First-principles data

1. LiPtPd2 (Cmmm, no. 65): PET-OMAD-S (machine-learned potential) volume 14 Å3/atom
2. Ti6O (C2/m, no. 12): r²SCAN N(E) within ~0.4 eV of EF 0.802 states/eV per atom
3. RhNi2Al3 (P4/mmm, no. 123): HISS calculated band gap Eg 0.0 eV
4. SrSiO3 (P-1, no. 2), substitutional Se impurity at the O site (site 7 of 9), substituted fraction x = 1/18: r²SCAN calculated widest band gap in the vicinity of the Fermi level 4.659 eV, calculated energy separation between the highest filled and lowest empty states 4.659 eV
5. Ga2SiO5 (Cmcm), Ni substituting for Ga, 25% Ni: PBEsol+U total spin magnetic moment of the cell 1 μB, largest on-site spin moment 1.139 μB
6. CrZrTaC3 (Imm2, no. 44): HSE06 N(E) within ~0.2 eV of EF 0.122 states/eV per atom, spin polarization P close to the Fermi level 9.09 %, largest on-site spin moment 2.590 μB
7. AgCu3Al6 (P3m1, no. 156), substitutional Zn impurity at the Cu site (site 1 of 3), substituted fraction x = 1/12: MS-B86bl N(E) within ~0.4 eV of EF 0.286 states/eV per atom
8. La4PdAg3 (P4/mmm, no. 123): r²SCAN lattice parameter along the a axis 3.778 Å, c-axis length 15.14 Å, mass density 7.576 g cm⁻³, average nearest-neighbor distance 3.248 Å, minimum nearest-neighbour distance 3.188 Å
9. In6AlGa3P10 (C2): GFN1-xTB (tight binding) G_VRH 30.45 GPa, E_Hill 79.97 GPa, max. Γ phonon freq. (computed cell) 378.7 cm-1, ΔE_mix vs. I-4m2 In3Ga2P5 and I-4m2 In3Al2P5 -10.65 meV atom⁻¹, ν_VRH 0.313, Vickers hardness (empirical model) 4.598 GPa
10. TiTa5Al2C4 (P3m1), Ge substituting for Al (next to 6 Al and 6 Ta), 1 in 8: r²SCAN lattice parameter along the a axis 3.097 Å, c-axis length 18.95 Å, average distance from the dopant site to its 12 nearest neighbors 2.959 Å, volume change per atom -0.259 %
11. Li2MgCdAs2 (P-4m2, no. 115): HSEsol volume 20 Å3/atom
12. rhombohedral BaTiO3 (R3m): r²SCAN lattice parameter along the a axis 5.678 Å, c-axis length 6.982 Å; vs experiment: a = 5.656, c = 6.953 Å (diffraction)
13. Hf4ZrS4Se6, substitutional Sb impurity at the Se site (site 4 of 6) in a sheet, 16.7% Sb doping: r²SCAN (remark: doubtful) total spin magnetic moment of the cell 0.278 μB, largest on-site spin moment 0.117 μB
14. KTl2TaSe4 (I-42m, no. 121), neutral antisite Tl on the K sublattice, pure-element reservoirs, 32-atom supercell: PBEsol formation enthalpy 1.6 eV
15. InAl5As4Sb2 (P3m1, no. 156), substitutional Sn impurity at the Al site (site 4 of 5), substituted fraction x = 1/20: vdW-DF2 (remark: doubtful: the moment doesn't fit the electron count, so bands are partly filled on this k-mesh) total spin magnetic moment of the cell 0.657 μB, largest on-site spin moment 0.084 μB
16. Ga4Al2AsSb5 (P3m1), Bi substituting for Sb (site 3 of 5), 1 in 20: r²SCAN lattice parameter along the a axis 4.307 Å, c-axis length 21.05 Å, average distance from the dopant site to its 4 nearest neighbors 2.702 Å, volume change per atom 0.412 %
17. La2Ru3Ni (R-3m), Hf substituting for La, 1 in 8: r²SCAN lattice parameter along the a axis 5.301 Å, c-axis length 13.22 Å, average distance from the dopant site to its 16 nearest neighbors 3.083 Å, volume change per atom -1.768 %
18. YAl4Sn (F-43m, no. 216), neutral antisite Y on the Sn sublattice, periodic cell with 48 atoms: HISS N(E) within ~0.4 eV of EF 0.432 states/eV per atom
19. Hf2RuRh (P4/mmm): MACE-MPA-0 (machine-learned potential) lowest zone-centre optic mode frequency (negative when imaginary) 74.81 cm-1
20. Ti3Ir2NiInAl2 (Amm2, no. 38): HSE06 (remark: doubtful: it includes the strain energy of another functional's geometry) E_form -0.8 eV/atom
21. Y3Rh2In(110) slab (P4/mmm, no. 123), d_slab = 4.8 Å: r²SCAN electron work function 3.3 eV
22. SrCu3Si2 (P63/mmc): optPBE-vdW N(E) within ~0.4 eV of EF 0.369 states/eV per atom
23. In2Al4P3As3 (Cm, no. 8): PET-OMAD-S+D3(BJ) (machine-learned potential) volume 23 Å3/atom
24. WMoS3Se (C2/m), sheet, 2 layers: HSE06+D3(BJ) conduction band minimum below the vacuum level 4.3 eV